Calculated properties

formula & symmetry & system & functional & remark & result & measured \\
\hline
tetragonal Hf3ZrO8 & I-42m & (001) in-plane biaxial strain of -1% & DFT-r2SCAN & without LO-TO splitting & top zone-centre optical mode 735 cm^-1 & - \\
rhombohedral Zr2Mn3Ga & R-3m & under 5 GPa & DFT-PBEsol & - & volume per atom 14.0 A^3/atom & - \\
tetragonal BaAgPTe4 & I-4 & - & DFT-r2SCAN & - & mh* (harmonic average over directions) 0.429 m_e; optical transition energy (median) 3.490 eV & - \\
hexagonal Pb3Si3N8 & P-6 & (0001) in-plane biaxial strain of -0.8% & MS1 & - & volume per atom 13.7 A^3/atom & - \\
monoclinic Ru2As3P & Pm & (001) in-plane biaxial strain of +2.4% & DFT-r2SCAN & - & calculated Eg 0.44 eV & - \\
monoclinic PdGeS2Se & C2/m & - & rev-vdW-DF2 & - & ΔEf -0.38 eV atom⁻¹ & - \\
tetragonal LiGaSe2 & I-42d & at the lattice parameters of LiAlSe2 & MS2 & - & calculated Eg^dir 2.717 eV & unstrained LiGaSe2 (I-42d): band gap 3.4 eV (powder, optical band gap) \\
Cu2CdSiTe4 & Aem2 & - & B3PW91 & - & calculated Eg 1.57 eV & - \\